First-principles data

thiourea (CH<sub>4</sub>N<sub>2</sub>S) in Pnma, No. 62, at 1.5 GPa by r2SCAN+D3(BJ) => theoretical direct gap E<sub>g</sub>,dir 3.589 eV
Cl<sub>4</sub>Nb in C2/m, No. 12 by HSE06 hybrid DFT => theoretical direct gap E<sub>g</sub>,dir 2.072 eV
C<sub>14</sub>H<sub>16</sub>N<sub>2</sub>O<sub>6</sub> in P-1, No. 2, at 8 GPa by DD-r2SCANH => theoretical direct gap E<sub>g</sub>,dir 3.001 eV
Al<sub>5</sub>As<sub>5</sub>GaSb in Pmm2, No. 25, +3% shear strain between [100] and [010] by B1WC => theoretical direct gap E<sub>g</sub>,dir 1.694 eV
CaCdHP in P6<sub>3</sub>mc, No. 186, +1% biaxial strain in the (0001) plane by DD-RSH-CAM => theoretical direct gap E<sub>g</sub>,dir 2.198 eV
Mg2AuInS4 in I-42m, +3% biaxial strain in the (001) plane, other dimensions held by r2SCAN meta-GGA => theoretical direct gap E<sub>g</sub>,dir 1.422 eV
Sc2GeTe4 in I-4m2 by AM05 => theoretical direct gap E<sub>g</sub>,dir 0.152 eV
Cd<sub>2</sub>Pb<sub>2</sub>S<sub>3</sub>Te in P4mm, No. 99 by DFT (PBEsol) (remark: doubtful: the gap is so narrow that the bands may be crossed or inverted) => theoretical direct gap E<sub>g</sub>,dir 0.623 eV
In3NbO7 in C2221 by HSE06 hybrid DFT => theoretical direct gap E<sub>g</sub>,dir 2.801 eV, hole effective mass m<sub>h</sub>* harmonically averaged over directions 1.422 m₀
Ge<sub>3</sub>PbSe<sub>2</sub>Sn<sub>4</sub>Te<sub>6</sub> in Pm, No. 6 by r2SCAN meta-GGA => theoretical direct gap E<sub>g</sub>,dir 0.344 eV
As<sub>5</sub>GaSe<sub>6</sub>Te<sub>3</sub> in P3m1, No. 156, +3% biaxial strain in the (0001) plane, other dimensions held by r2SCAN+D3(BJ) => theoretical direct gap E<sub>g</sub>,dir 0.571 eV
SeTe in P1, No. 1, +1% uniaxial strain along [100] by HSE06+D3 (remark: doubtful: the step to a band edge, which was taken from another method's bands, may not hold here) => theoretical direct gap E<sub>g</sub>,dir 1.575 eV [lab value: unstrained Se0.5Te0.5 (alloy, P3121): optical gap 0.75 eV (approximate, nominal composition, optical absorption)]
urea phase I (CH<sub>4</sub>N<sub>2</sub>O), at 4 GPa by GW (G0W0 from HSE06) => theoretical direct gap E<sub>g</sub>,dir 8.476 eV [lab value: CH4N2O (P-421m) at ambient pressure: optical gap 6.18 eV (optical data)]
BeCd<sub>4</sub>S<sub>5</sub> in I-4m2, No. 119 by HSE06 hybrid DFT => theoretical direct gap E<sub>g</sub>,dir 2.475 eV
Y2GeO5 in C2/c by SCAN => theoretical direct gap E<sub>g</sub>,dir 4.643 eV
Ag2Sc2Te3Se in Pc, on the lattice of Ag2In2Te3Se by r2SCAN0 => theoretical direct gap E<sub>g</sub>,dir 3.463 eV
C<sub>2</sub>GeSi in R3m, No. 160 by rev-vdW-DF2 => theoretical direct gap E<sub>g</sub>,dir 2.087 eV
ZnI2 in R-3m by MS0 => theoretical direct gap E<sub>g</sub>,dir 2.357 eV [lab value: ZnI2 (I41/acd): band gap 4.75 eV]
Au<sub>2</sub>O<sub>3</sub>Si in P2<sub>1</sub>/m, No. 11 by evGW0@PBEsol => theoretical direct gap E<sub>g</sub>,dir 2.645 eV
Bi<sub>2</sub>O<sub>2</sub>Se in I4/mmm, No. 139, +1.5% uniaxial strain along [100] by HSE06 hybrid DFT => theoretical direct gap E<sub>g</sub>,dir 1.986 eV, hole effective mass m<sub>h</sub>* harmonically averaged over directions 0.455 m₀, elastic strain energy 1.671 meV per atom, uniaxial stress σ (positive in tension) 1.956 GPa [lab value: unstrained Bi2O2Se (I4/mmm): hole mass 2.41 m_e (single crystal, longitudinal, ARPES)]
YVIr2Sb2 in Pmn21 by HSE06 hybrid DFT => theoretical direct gap E<sub>g</sub>,dir 1.588 eV
O<sub>3</sub>PbZr in P4mm, No. 99, on the lattice of PbSnO3 by HSE06@PBE => theoretical direct gap E<sub>g</sub>,dir 3.517 eV
Mo<sub>2</sub>S<sub>2</sub>Se<sub>4</sub>W in Cm, No. 8, -2.4% biaxial strain in the (001) plane by HSE06+D3 => theoretical direct gap E<sub>g</sub>,dir 1.938 eV, elastic strain energy 9.479 meV per atom, ⟨σ<sub>∥</sub>⟩ (tension positive) -3.511 GPa
BiCl<sub>6</sub>Tl in R-3m, No. 166 by GW (G0W0 from HSE06) => theoretical direct gap E<sub>g</sub>,dir 3.389 eV